- K2SO3 in P-3m1, N substituting for O, 1 in 18: HSE12 calculated widest gap near the Fermi level 3.172 eV, calculated gap between filled and empty levels 3.128 eV, net spin moment of the cell 1 μB, largest spin moment on one atom 0.278 μB
- tetragonal ordered AlP₀.₅As₀.₅ in I4̄2d: GGA-PBEsol volume 22 Å³ per atom
- orthorhombic Ag₅Sn in Cmmm, (100) face, 8.4 Å film: HSE12 (remark: doubtful: it includes the strain energy of another functional's geometry) surface energy 0.8 J/m²
- monoclinic Ba₂LaHfO₆ in C2/m, scandium dopant on a hafnium site (ScHf), 1 in 4: r2SCAN+D3(BJ)-ATM+SOC (remark: doubtful: it includes the strain energy of another functional's geometry) substitution energy 3.3 eV
- hexagonal SRO in P6₃/mmc: HSE magnetic moment 0.2 μB per atom; vs expt.: SrRuO3 (orthorhombic perovskite, Pnma): saturation moment per atom = 0.28 μB
- monoclinic PtTeSe₄ in C2/m: HSE06+D3(BJ) (remark: doubtful: it includes the strain energy of another functional's geometry) formation energy -0.1 eV per atom
- α-quartz germanium dioxide in P3₁21, platinum dopant on a germanium site (PtGe), 1 in 9: HSE calculated widest gap near the Fermi level 2.169 eV, calculated gap between filled and empty levels 2.169 eV, net spin moment of the cell 2 μB, largest spin moment on one atom 0.817 μB; vs expt.: undoped GeO2 (hexagonal, quartz type, P3121): band gap = 6.6 eV
- orthorhombic TiMo₃S₆Se₂ in Pmm2, neutral missing molybdenum atom (VMo) (next to 6 S), 24-atom cell: r²SCAN (remark: doubtful: the cell, or its vacuum, may be too small for this result) density of states within about 0.4 eV of the Fermi level 0.193 states/eV per atom
- Mn4Al3 in I4/mmm, (001) surface, 10.4 Å film: GGA-PBEsol mean distance to the nearest neighbour 2.418 Å, distance between the film's outermost nuclei 8.556 Å, shortest distance between two atoms 2.369 Å
- tetragonal Hf₃NbCN₂ in I4mm, (100) face, 4.5 Å film: HSE calculated band gap 0.0 eV
- tetragonal LaPt₂Zn₂ in I4/mmm, (100) face, 6.0 Å film: r²SCAN (remark: doubtful) work function 3.8 eV
- Ga2SeS, sheet: GGA-PBEsol electron affinity 3.9 eV
- tetragonal KYTe₄ in P4/nbm: MS1 hole mass (harmonic mean over directions) 0.360 m_e
- ZrTiGe in P-62m: SevenNet-l3i5 (machine-learned potential) elastic Debye temperature 292.6 K
- cubic ordered Rb₀.₇₅K₀.₂₅H in Pm3̄m: HSE calculated widest gap near the Fermi level 3.596 eV, calculated gap between filled and empty levels 3.596 eV
- Ga2AlB2As5 in R3m, (11-20) surface, 5.6 Å film: HSEsol (remark: doubtful: it includes the strain energy of another functional's geometry) surface energy 0.7 J/m²
- rhombohedral BaCoSe₂O₈ in R3̄, nitrogen dopant on an oxygen site (NO) (4-fold site), 1 in 24: r2SCAN+rVV10 (remark: doubtful: it includes the strain energy of another functional's geometry) substitution energy 4.7 eV
- α-SrSiO3 in C2/c, Y substituting for Sr (site 1 of 2), 1 in 6: HSE calculated widest gap near the Fermi level 6.017 eV, calculated gap between filled and empty levels 0.000 eV
- cubic MgTaRu₂ in Fm3̄m, (110) face, 4.4 Å film: LDA (remark: doubtful: it includes the strain energy of another functional's geometry) surface energy 2.4 J/m²
- cubic KTlLiRhF₆ in F4̄3m: HSE volume 14 Å³ per atom
- tetragonal TaFe₂Ni₉ in P4/mmm, neutral missing iron atom (VFe), 48-atom cell: N12 density of states within about 0.4 eV of the Fermi level 0.846 states/eV per atom, spin polarisation near the Fermi level -40.39 %, net spin moment of the cell 32.23 μB, largest spin moment on one atom 2.864 μB
- tetragonal Ru₂Ni₃PtAl₆ in P4/mmm, germanium dopant on an aluminum site (GeAl) (site 1 of 3), 8.33% Ge: N12 density of states within about 0.4 eV of the Fermi level 0.434 states/eV per atom
- SnSi6 in Cm, neutral Si-on-Sn antisite (site 1 of 2), 42-atom cell, Sn-rich: BLYP (remark: doubtful: it includes the strain energy of another functional's geometry) formation energy -1.5 eV
- cubic TiWMn₄ in F4̄3m, neutral hydrogen interstitial (Hᵢ), 24-atom cell, from the pure elements: r²SCAN formation energy 0.3 eV
- L12 Fe₃Ga, magnesium dopant on an iron site (MgFe), 1 in 24: HSE (remark: doubtful: the cells may differ in a second way, such as a distortion that only some of them made, so their differences needn't come from the stated change) density of states within about 0.4 eV of the Fermi level 0.386 states/eV per atom, spin polarisation near the Fermi level -26.50 %, net spin moment of the cell 65.22 μB, largest spin moment on one atom 3.087 μB
- In2Ga2SSe3 in P3m1: SevenNet-0+D3(BJ) (machine-learned potential) formation energy -0.5 eV per atom
- triclinic MoWOsTe₄ in P1̄: PET-OMAD-S (machine-learned potential) bulk modulus 46 GPa
- orthorhombic copper germanium sulfide in Imm2, (010) face, 5.5 Å film: HSE calculated smallest direct gap 1.069 eV; vs expt.: bulk Cu2GeS3 (Cc): band gap = 1.59 eV (exciton photoluminescence)
- cubic HfMn₄Ga in F4̄3m, neutral carbon interstitial (Cᵢ), 24-atom cell: GGA-PBEsol density of states within about 0.4 eV of the Fermi level 1.171 states/eV per atom, spin polarisation near the Fermi level 2.74 %, net spin moment of the cell 2.672 μB, largest spin moment on one atom 0.695 μB
- V2CuGa in P21/m: LDA (remark: doubtful: it includes the strain energy of another functional's geometry) formation energy -0.1 eV per atom
- orthorhombic SrPd₂Al in Pmmn: PET-MAD-S 1.6 (machine-learned potential) volume 22 Å³ per atom
- orthorhombic IrPTe in Pbca, (001) face, 18.3 Å film: r2SCAN+SOC (remark: doubtful: it includes the strain energy of another functional's geometry) surface energy 0.7 J/m²